First-principles data

1. Co<sub>4</sub>Ca<sub>2</sub>B<sub>4</sub>ON in Cmmm, no. 65, -1.2% [100] uniaxial strain: r²SCAN+rVV10 cell volume per atom 10.1 Å³ per atom
2. WSeTe in C2/m, -3% biaxial strain in the (100) plane, other dimensions held: r²SCAN+D3(BJ) average DOS within approximately ±0.2 eV of the Fermi level 0.243 states/eV per atom, E(ε) − E(0) 31.46 meV/atom, average in-plane stress (tensile positive) -7.345 GPa
3. trigonal Se in P3121, -2% biaxial strain in the (10-10) plane: rev-vdW-DF2 calculated E<sub>g</sub>^dir 0.692 eV [measured: unstrained Se (P3221): smallest direct gap = 1.95 eV (at an unstated temperature)]
4. Hf<sub>2</sub>Y in R-3m, no. 166: hybrid DFT (HSE06) minimum optical phonon frequency ω<sub>min</sub> at the Γ point (imaginary modes negative) 82.73 cm^-1
5. Mg2NiO3 in Immm, -1.5% uniaxial strain along [100]: hybrid DFT (HSE06) calculated band-gap energy 5.25 eV
6. Pb<sub>3</sub>SnSeTe<sub>3</sub> in R3m, no. 160: hybrid DFT (HSE06) calculated E<sub>g</sub>^dir 0.817 eV
7. ZrTiN2O in Fmm2: r²SCAN+D3(BJ)-ATM frequency of the highest optical mode at Γ in the computed cell 868.8 cm^-1, formation energy referenced to the I4/mmm phases of Zr<sub>2</sub>N<sub>2</sub>O and Ti<sub>2</sub>N<sub>2</sub>O 29.88 meV/atom
8. Zr5Sn in Cmmm: DFT (PBEsol) (remark: without LO-TO splitting) highest Γ-point phonon frequency 199 cm^-1